rev-vdW-DF2 run on Ca₃PbMo₂O₁₀ [Pmm2] (remark: doubtful: two programs disagree under rev-vdW-DF2) finished: reciprocal of the direction-averaged inverse hole effective mass = 2.352 m0
PBEsol run on Mg₂Zn₂Se₃Te [Cm] finished: reciprocal of the direction-averaged inverse hole effective mass = 0.324 m0, Hill shear modulus = 18.89 GPa, modulus of elasticity (Hill average) = 50.49 GPa, Hill-averaged Poisson ratio = 0.336, polycrystalline longitudinal elastic wave velocity vl = 4.173 km s⁻¹
PBEsol+U run on wolframite-type FeVO₄ (remark: not the ground state) finished: reciprocal of the direction-averaged inverse hole effective mass = 0.844 m0, largest single-site spin moment (m_max) = 4.195 μB [experiment: FeVO4 (P-1): ordered moment = 4.51 μB (for Fe, the largest of three sites, along the ellipse's major axis, at 2 K, by neutron diffraction)]
r2SCAN run on Sc₂AlNbO₇ [Cm] (remark: doubtful) finished: reciprocal of the direction-averaged inverse hole effective mass = 3.513 m0
r2SCAN run on Y4ScAlO9 [P21/c] (remark: doubtful) finished: reciprocal of the direction-averaged inverse hole effective mass = 3.794 m0
HSE06 run on Ca₂CdPAs [Cmc2₁] finished: reciprocal of the direction-averaged inverse hole effective mass = 0.375 m0
LDA run on ZrTeS4 [P2/m] (remark: doubtful) finished: reciprocal of the direction-averaged inverse hole effective mass = 0.245 m0
SCAN run on Cu₄InGaAl₂S₈ [Amm2] finished: reciprocal of the direction-averaged inverse hole effective mass = 0.582 m0
LDA run on SrCu2SiS4 [I-42m] finished: reciprocal of the direction-averaged inverse hole effective mass = 0.700 m0
r2SCAN+D3(BJ) run on In₃SeF₇ [P3m1] (remark: doubtful) finished: reciprocal of the direction-averaged inverse hole effective mass = 2.533 m0
r2SCAN+D3(BJ) run on ZrP₂O₆F₂ [P3̄m1] (remark: doubtful) finished: reciprocal of the direction-averaged inverse hole effective mass = 2.202 m0
TASK run on CuAsSe₂ [Pnma] finished: reciprocal of the direction-averaged inverse hole effective mass = 0.366 m0
BLYP run on ordered Ta₁.₅Nb₀.₅O₅ [Pm] finished: reciprocal of the direction-averaged inverse hole effective mass = 5.138 m0, energy relative to the composition-weighted average of Ta₂O₅ and Nb₂O₅ in their Pbam forms = 0.751 meV per atom
r2SCAN run on AgBS₂ [P2₁] finished: reciprocal of the direction-averaged inverse hole effective mass = 1.291 m0, Hill shear modulus = 13.05 GPa, modulus of elasticity (Hill average) = 34.84 GPa, Hill-averaged Poisson ratio = 0.335, polycrystalline longitudinal elastic wave velocity vl = 3.644 km s⁻¹, transverse wave speed cT in a polycrystalline solid = 1.815 km s⁻¹
r2SCAN run on Cu₂Ga₄S₆IBr [P1] (remark: doubtful) finished: reciprocal of the direction-averaged inverse hole effective mass = 1.182 m0
PBEsol run on Mg₆S₅Te [C222] (remark: doubtful) finished: reciprocal of the direction-averaged inverse hole effective mass = 1.001 m0